Compound; Space group; Case; Method; Mean atomic volume [A^3/atom]; expt.
Zr2HfCN2; I4/mmm; -; DFT (PBEsol); 12.0; -
SiTiC; No. 65; -; DFT (PBEsol); 11.5; -
TaNi2; I4/mmm; -; DFT (PBEsol); 12.8; volume 13.23 Å³/atom (diffraction)
CdZnSe₂; No. 160; -; PET-OMAD-S (machine-learned potential); 25.2; -
TiZr₂N₃; No. 164; -; PET-OMat-S (machine-learned potential); 11.3; -
wurtzite GaN; P63mc; -; DFT (PBE); 11.8; volume 11.52 Å³/atom (diffraction)
zinc-blende SnGe; -; -1.6% (001) biaxial strain; GFN1-xTB (tight binding); 27.9; -
ScAlN₂; No. 129; -; CHGNet 0.3.0 (machine-learned potential); 10.2; -